Compound  Space group  System  Method  Remark  Result  observed
AgNiSn  P4/nmm  -  WC  doubtful: it includes the strain energy of another functional's geometry  formation energy per atom -0.1 eV per atom  -
RbLiZrF6  P312  -  GGA-PBEsol  -  volume 17 A^3/atom  -
Ga3SbS3  #8  -  HSE06  -  calculated E_g 0.8 eV  -
Rh  #194  -2% biaxial strain parallel to (0001)  vdW-DF2  -  volume 15 A^3/atom  unstrained Rh (Fm-3m): volume = 13.75 Å³/atom (diffraction)